Calculations on a neutral Sc vacancy in Sc3TlB in Pm-3m (35-atom cell, from the pure elements) with r²SCAN yield a defect formation enthalpy ΔH_f of 3.90 eV.
With PET-MAD-S 1.6 (machine-learned potential), we obtain for triclinic Na4MoN2SO in P1 a Voigt–Reuss–Hill shear modulus of 17.73 GPa, a modulus of elasticity (Hill average) of 45.69 GPa, a largest normal-mode wavenumber at the simulation cell's Brillouin-zone center of 945.9 cm⁻¹, a ν_H of 0.288, a longitudinal acoustic velocity (polycrystalline average) of 4.623 km s⁻¹ and a transverse acoustic velocity v_T in polycrystalline form of 2.521 km s⁻¹.
Calculations on the (10-10) surface of Sc2Ni3Si in P63/mmc (12.8 Å film) with r²SCAN yield an E_surf of 1.99 J m⁻².
Calculations on cubic MoMnIrSi (molybdenum manganese iridium silicide) in F-43m with vdW-DF (remark: doubtful) yield a DOS within ~0.2 eV of E_F of 0.325 states/eV per atom, an average Fermi velocity of 3.471 10⁵ m/s, a spin polarisation in the vicinity of the Fermi level of 35.08 % and a max. atomic spin moment m_s of 2.675 μB.
With HSE06, we obtain for a (010) film of dicalcium manganate (Ca2MnO4) (thickness ≈ 14 Å, indices referred to the ordered cell) a max. atomic spin moment m_s of 3.060 μB.
With LDA, we obtain for hexagonal dilithium peroxide in P6_3/mmc a calculated largest spacing between adjacent energy levels near the Fermi level of 2.082 eV and a calculated E_gap (HOMO-LUMO) of 2.082 eV. Experiment gives it an optical gap of 3.0 eV (powder, 295 K, UV/Vis diffuse reflectance).
With r²SCAN, we obtain for the (110) surface of rock-salt lithium iodide (thickness t = 10.5 Å) an ionization energy of 6.03 eV. Experimentally, LiI (Fm-3m) has an ionisation energy of 7.3 eV (photoemission threshold).
With mBEEF, we obtain for a substitutional Au impurity at the Ir site in tetragonal intermetallic ZrIr2Cu in P4/mmm (25% Au doping) a DOS within ~0.4 eV of E_F of 0.274 states/eV per atom.
Calculations on the (110) surface of monoclinic intermetallic Pd2NiAu3Sn6 in C2/m (thickness t = 8.1 Å) with HSE06 (remark: doubtful: it includes the strain energy of another functional's geometry) yield an E_surf of 0.93 J m⁻².
With r2SCAN+SOC, we obtain for a neutral Sc vacancy defect in monoclinic ScHf2ZrN4 (scandium hafnium zirconium nitride) in P2/m (32 atoms per supercell) a DOS within ~0.4 eV of E_F of 0.242 states/eV per atom.
With GAM, we obtain for orthorhombic Mg2Zn3SSe4 in Imm2 (remark: doubtful: it includes the strain energy of another functional's geometry) a heat of formation of -0.67 eV/atom.
Calculations on Ti substituting for W (site 2 of 2) in Ta5W2CN6 in P3m1 (16.7% Ti) with r²SCAN yield a DOS within ~0.4 eV of E_F of 0.244 states/eV per atom.
Calculations on K substituting for La (13-fold site) in Mg4La2RhAg in Amm2 (1 in 8) with PBEsol yield an energy of substitution of 1.39 eV.
With r²SCAN, we obtain for the (101) surface of AuCu in I41/amd (10.3 Å film) an average nearest-neighbour interatomic distance of 2.643 Å, a geometric slab thickness excluding atomic radii of 9.240 Å and a minimum nearest-neighbour distance of 2.584 Å.
Calculations on monoclinic intermetallic Ni3AgSn2Bi in Cm with r²SCAN yield a heat of formation of 0.03 eV/atom.
Calculations on RhPt4 in I4/m with r²SCAN yield a volume per atom of 15.0 Å³ per atom.
Calculations on the (10-10) surface of hexagonal intermetallic Cu3Sn in P6_3/mmc (thickness t = 14.3 Å) with HSE06 (remark: doubtful: the k-mesh, or the interpolation on it, may be too coarse) yield a workfunction of 4.40 eV.
Calculations on monoclinic Mg4SnSe3Te2 in Cm with r²SCAN yield an optical absorption threshold at 10 per micron of 2.185 eV, an optical reflectivity at a wavelength of 589 nm of 35.66 %, a refractive index at a wavelength of 589 nm of 3.942, an optical constant k at λ = 589 nm of 0.291, a refractive index at a wavelength of 193 nm of 1.948 and an optical constant k at λ = 193 nm of 2.170.
With PBEsol, we obtain for a substitutional Sb impurity at the Sn site in trigonal Pb2SnSe2Te in P3m1 (1 out of 4) an energy of substitution of 0.90 eV.
Calculations on a substitutional Ir impurity at the vanadium site in A15 V3Pd in Pm-3n (1 out of 24) with PBEsol yield a DOS within ~0.4 eV of E_F of 1.268 states/eV per atom.
With vdW-DF, we obtain for the (100) surface of tetragonal intermetallic AgAl in P4/mmm (thickness t = 10.0 Å) (remark: doubtful) a DOS within ~0.2 eV of E_F of 0.339 states/eV per atom.
Calculations on a substitutional Si impurity at the B site (site 3 of 3) in monoclinic AlB6N7 in C2 (1 out of 24) with r²SCAN yield an energy of substitution of 4.00 eV.
With HSE06, we obtain for BaP3 in C2/m a heat of formation of -0.78 eV/atom.
With r²SCAN, we obtain for tetragonal CdZn3O4 (cadmium zinc oxide) in I-42m a volume per atom of 12.8 Å³ per atom.